First-principles data

LDA predicts that Pt4TeS3 (space group I-42m) (remark: doubtful: the gap is so narrow that the bands may be inverted) has an electron effective mass m* of 0.88 m_0.

PBEsol gives alpha-germanium(II) telluride ((0001)-plane biaxial strain: +1.6%, cell clamped out of plane) an electron effective mass m* of 0.28 m_0.

PBEsol predicts that rhombohedral ScGaN2 (space group R-3m, No. 166) (with the lattice vectors of ScInN2) has an electron effective mass m* of 0.53 m_0.

r2SCAN gives antifluorite dilithium selenide (-0.8% uniaxial strain parallel to [001]) (remark: doubtful) an electron effective mass m* of 0.38 m_0.

In the lab, unstrained ZnO (P63mc) shows an electron mass of 0.3 m_e. PBE gives wurtzite ZnO (space group P63mc) (-1.5% biaxial strain in the (0001) plane) an electron effective mass m* of 0.14 m_0.

PBEsol gives cubic boron nitride ((001)-plane biaxial strain: +2%, cell clamped out of plane) an electron effective mass m* of 0.39 m_0.

GFN1-xTB (tight binding) predicts that zinc-blende SiGe has an electron effective mass m* of 0.30 m_0.

PBE+rVV10L predicts that rhombohedral InBPSb (space group R3m, No. 160) has an electron effective mass m* of 0.33 m_0.

PBEsol gives GeC (space group R-3m) (+1.2% uniaxial strain along [0001]) an electron effective mass m* of 0.29 m_0.

r²SCAN+rVV10 predicts that CaF2 (space group Fm-3m) (-2% biaxial strain in the (001) plane) has an electron effective mass m* of 0.57 m_0.

WC predicts that tetragonal CaAgTeF (space group P4/nmm, No. 129) has an electron effective mass m* of 0.22 m_0.

PBE predicts that rutile germanium oxide (space group P4_2/mnm, No. 136) has an electron effective mass m* of 0.20 m_0.

GLLB-SC predicts that trigonal MgCdSe2 (space group P3m1, No. 156) has an electron effective mass m* of 0.17 m_0.

mBJ predicts that trigonal InAlP2 (space group P3m1, No. 156) has an electron effective mass m* of 0.42 m_0.

PBE gives rutile magnesium difluoride (external pressure of 4 GPa) an electron effective mass m* of 0.52 m_0.

mBJ gives BAl2P2As (space group I-4m2) an electron effective mass m* of 0.41 m_0.

LAK gives trigonal ScYGaN3 (space group P3m1, No. 156) an electron effective mass m* of 0.40 m_0.

PBE gives alpha-quartz beryllium difluoride an electron effective mass m* of 0.67 m_0.

LDA (VWN) predicts that cubic HfNiGe (space group F-43m, No. 216) ((001) in-plane biaxial strain of -3.6%) has an electron effective mass m* of 0.67 m_0.

WC gives TiSiO4 (space group I-4m2) (remark: doubtful) an electron effective mass m* of 1.03 m_0.

LDA predicts that tetragonal GaAl3As4 (space group P-4m2, No. 115) (remark: doubtful) has an electron effective mass m* of 0.32 m_0.

revPBE+D3(BJ) gives cubic Al4Sb3As (space group P-43m, No. 215) an electron effective mass m* of 0.18 m_0.

As measured, unstrained CdS (phase not stated) has an electron mass of 0.21 m_e (weighted average over directions). PBE gives zinc-blende cadmium(II) sulfide ((111)-plane biaxial strain: -2.25%, cell clamped out of plane) an electron effective mass m* of 0.13 m_0.

PBEsol predicts that cubic Ba4SeS3 (space group Pm-3m, No. 221) has an electron effective mass m* of 0.41 m_0.

Experimentally, unstrained AlAs (F-43m) has an electron mass of 0.71 m_e (low temperature). PBEsol gives zinc-blende aluminium arsenide (space group F-43m, No. 216) (-3% uniaxial strain parallel to [111]) an electron effective mass m* of 0.31 m_0.

MS2 predicts that tetragonal MgZnTe2 (space group P-4m2, No. 115) ((001) in-plane biaxial strain of +0.5%) has an electron effective mass m* of 0.16 m_0.

PBEsol predicts that cubic K3AuO (potassium auride oxide) (space group Pm-3m, No. 221) has an electron effective mass m* of 0.34 m_0.

PBE gives Ga2AlN3 (space group P3m1) (+3% biaxial strain in the (0001) plane) an electron effective mass m* of 0.17 m_0.

PBEsol gives tetragonal GaAlP2 (space group P-4m2, No. 115) (remark: doubtful) an electron effective mass m* of 0.40 m_0.

mBJ gives cristobalite-type BPO4 (space group I-4) (at 4.5 GPa) an electron effective mass m* of 0.65 m_0.

PBE+D3 predicts that NaCl-type lithium bromide has an electron effective mass m* of 0.32 m_0.

AM05 predicts that tetragonal MgZnO2 (space group P4/mmm, No. 123) ((001) in-plane biaxial strain of -1.2%) has an electron effective mass m* of 0.24 m_0.